Simulation summary

compound & symmetry & case & theory & remark & result & experiment \\
\hline
SrSn$_{2}$P$_{2}$ (strontium tin phosphide) & R$\bar{3}$m & - & r2SCAN+rVV10 & - & bulk modulus 51 GPa & - \\
RbHg$_{2}$InTe$_{4}$ (rubidium mercury indium telluride) & I222 & - & r2SCAN+rVV10 shifted to the HSE06 gap & - & long-wavelength refractive index 2.71; optical permittivity ε$_{opt}$ 7.36; refractive index at 589 nm 3.19; optical birefringence (λ → ∞) 0.633; double refraction for 589 nm light 0.957; direct absorption edge (α = 1 μm⁻¹) 2.16 eV & - \\
intermetallic YScAu$_{4}$Ga$_{2}$ & R$\bar{3}$m & - & DFT (r2SCAN) & - & G 12.6 GPa; Young's modulus E 36.3 GPa; Poisson's ratio 0.44; ρ$_{calc}$ 11.7 g/cm3; bulk modulus of elasticity 102 GPa; universal anisotropy factor A$_{U}$ 2.2 & - \\
Ti4Cu3Ga2 & C2/m & - & DFT (r2SCAN) & - & density of states at the Fermi level 0.42 per eV per atom & - \\
V3W3Mo & P-1 & - & DFT (r2SCAN) & metallic, and in good metals electrons carry most of the heat & bulk/shear modulus ratio 2.89; compressional wave velocity 5.40 km/s; transverse elastic wave velocity v$_{t}$ 2.63 km/s; Debye-averaged speed of sound 2.96 km/s; T$_{Debye}$ 359 K; minimum phonon thermal conductivity 0.99 W/(m K) & - \\
CuAl2-type Mo$_{2}$B & - & - & DFT (r2SCAN) & - & mean atomic volume 12.1 Å^3/atom & volume = 12.15 Å³/atom (diffraction) \\
La$_{2}$MnO$_{5}$ (lanthanum manganese oxide) & P2$_{1}$/c & - & hybrid DFT (HSE06) & - & calculated smallest direct gap 2.80 eV & - \\
TlScSnTe3 & P21/m & - & r2SCAN+rVV10 & - & 6s orbital population per Tl atom (occupied states) 1.9; band center ε_6s − E$_{VBM}$ of occupied Tl states -5.81 eV; 6p orbital population per Tl atom (occupied states) 1.0; 3d orbital population per Sc atom (occupied states) 1.7; band center ε_3d − E$_{VBM}$ of occupied Sc states -2.71 eV; 5s orbital population per Sn atom (occupied states) 1.6 & - \\
fergusonite YNbO4 & C2/c & - & DFT (r2SCAN) & - & bulk/shear modulus ratio 2.38; compressional wave velocity 6.52 km/s; transverse elastic wave velocity v$_{t}$ 3.38 km/s; Debye-averaged speed of sound 3.78 km/s; T$_{Debye}$ 488 K; minimum phonon thermal conductivity 1.4 W/(m K) & - \\
Mg3MnO4 & I4/mmm & - & DFT (r2SCAN) & - & mean Mn spin moment together with the spin it induces in its surroundings 4.92 μ_B & - \\
La$_{2}$PdAgSb$_{4}$ (lanthanum palladium silver antimonide) & P$\bar{4}$m2 & Sb-121 Mossbauer data & r2SCAN+rVV10 & - & average Mössbauer isomer shift (IS) referenced to InSb -0.12 mm/s & - \\
SnGeSe$_{2}$ & Pmc2$_{1}$ & Sn-119 Mossbauer data & r2SCAN+rVV10 & - & δ$_{IS}$ (Sn, rel. to CaSnO$_{3}$ or SnO$_{2}$) 3.37 mm/s; electric quadrupole splitting at the tin nucleus 0.91 mm/s; principal component of the electric field gradient at the tin site -10.7 ×10²¹ V/m²; Sn-site field-gradient asymmetry parameter 0.37 & - \\
FrFe$_{2}$Se$_{3}$ (francium iron selenide) & Cmcm & - & r2SCAN+rVV10 shifted to the HSE06 gap & - & calculated absorption onset relative to the band gap 0.13 eV; direct absorption edge (α = 10 μm⁻¹) 2.39 eV; direct-transition absorption coefficient α(589 nm) 0.00 per μm; ideal PCE at 0.5 μm absorber thickness (direct transitions only) 15.4 % & - \\
La$_{15}$Ni$_{8}$O$_{32}$ (lanthanum nickel oxide) & Cm & - & r2SCAN+U & - & net magnetic moment μ 0.24 μB per atom & - \\
CoSbTe & Pmn2$_{1}$ & - & DFT (r2SCAN) & - & unscreened free-carrier plasma energy ħω_p 1.87 eV; smallest eigenvalue of the unscreened plasma frequency tensor 1.44 eV; energy of the lowest-lying plasmon 18.39 eV; threshold photon energy ħω_ib for interband absorption 0.57 eV; α$_{s}$ (opaque sample) 49 %; T$_{vis}$ of a 10 nm film 16 % & - \\
Ti4Cu2O & Fd-3m & - & DFT (r2SCAN) & - & mean atomic volume 13.2 Å^3/atom & volume = 13.35 Å³/atom (diffraction) \\
intermetallic La$_{2}$Pt$_{4}$InGa$_{3}$ & P$\bar{4}$m2 & - & DFT (r2SCAN) & - & density of states at the Fermi level with spin-orbit coupling 0.65 per eV per atom & - \\
Zn$_{2}$Cr$_{5}$P$_{6}$O$_{24}$ & P$\bar{1}$ & - & r2SCAN+U & - & conduction-band density-of-states effective mass 6.9 mₑ; N$_{C}$ (300 K) 4.6e+20 cm⁻³; separation between the lowest conduction band and the next one of the same spin 0.00 eV; m$_{h}$* (DOS) 17 mₑ; hole effective density of states (Nv) at 300 K 1.8e+21 cm⁻³; valence-band separation E$_{v1}$ − E$_{v2}$ within the VBM spin channel 0.97 eV & - \\
SrNiRuSi$_{2}$ (strontium nickel ruthenium silicide) & I$\bar{4}$m2 & - & DFT (r2SCAN) & - & closest Ni–Si contact distance 2.33 Å; closest Ru–Si contact distance 2.33 Å; closest Sr–Si contact distance 3.22 Å & - \\
YMn2P2 & I4/mmm & - & DFT (r2SCAN) & - & unscreened free-carrier plasma energy ħω_p 2.42 eV; energy of the lowest-lying plasmon 18.22 eV; α$_{s}$ (opaque sample) 48 %; T$_{vis}$ of a 10 nm film 30 %; average imaginary part of the interband relative permittivity (800–2500 nm) 32 & - \\
HfZr$_{4}$C$_{4}$ (hafnium zirconium carbide) & I4/m & - & DFT (r2SCAN) & - & real permittivity ε′ at 633 nm 4.0; Im(ε) at 633 nm 15 & - \\
IrVTe4 & Pmn21 & - & r2SCAN+rVV10 & - & 5p orbital population per Te atom (occupied states) 4.2; normalized first moment of the occupied Te 5p projected density of states about E$_{F}$ -3.12 eV & - \\
RbPuNbO$_{6}$ (rubidium plutonium niobium oxide) & C2 & - & r2SCAN+U & - & plutonium site moment 1.71 μ_B & - \\
KMoCl6 & C2/c & - & r2SCAN+U+rVV10 & - & electron effective mass along the a axis 1.4 mₑ; electron m* (∥ b) 1.6 mₑ & - \\
Sc3Mg12Zr & P4/mmm & - & DFT (r2SCAN) & - & average Bader volume of Sc 18.3 Å³; average Bader volume of Mg 20.2 Å³; average Bader volume of Zr 64.5 Å³ & - \\
Ba$_{2}$Mg$_{3}$ZnGe$_{4}$ (barium magnesium zinc germanide) & P$\bar{4}$m2 & - & DFT (r2SCAN) & - & ρ$_{calc}$ 4.89 g/cm3 & - \\
Cu2CdGeSe3S & Cm & - & DFT (r2SCAN) & - & linear pressure coefficient of E$_{g}$ 48.6 meV/GPa; calculated volume deformation potential of the band gap a$_{V}$ -3.25 eV; calculated slope of the minimum direct gap vs. ln(V/V$_{0}$) -3.25 eV; bulk modulus of elasticity 66.9 GPa & - \\
CrBaSbO$_{6}$ & P312 & - & r2SCAN+U & - & ΔE$_{f}$ -2.11 eV/atom & - \\
K2NiTiS4 & C2/c & - & hybrid DFT (HSE06) & - & calculated E$_{gap}$ 2.41 eV & - \\
Na$_{8}$Sb$_{2}$S & C2/m & - & r2SCAN+rVV10 & - & effective hole mass parallel to b 0.29 mₑ; hole effective mass at 2 degrees from the crystallographic c direction 2.3 mₑ; valence-band hole effective mass at an angle of 2° to the reciprocal axis a* 6.1 mₑ & - \\
K$_{3}$H$_{2}$Br$_{3}$ & C2/m & - & r2SCAN+rVV10 & - & smallest hydrogen–hydrogen separation d$_{min}$ 0.75 Å; closest K–H contact distance 2.83 Å; closest H–Br contact distance 2.93 Å; closest K–Br contact distance 3.23 Å & - \\
Na$_{3}$PdIn$_{3}$O$_{8}$ (sodium palladium indium oxide) & R$\bar{3}$m & - & DFT (r2SCAN) & - & magnitude of e²qQ/h at the In site 163 MHz; highest nuclear quadrupole resonance frequency of indium 27.0 MHz & - \\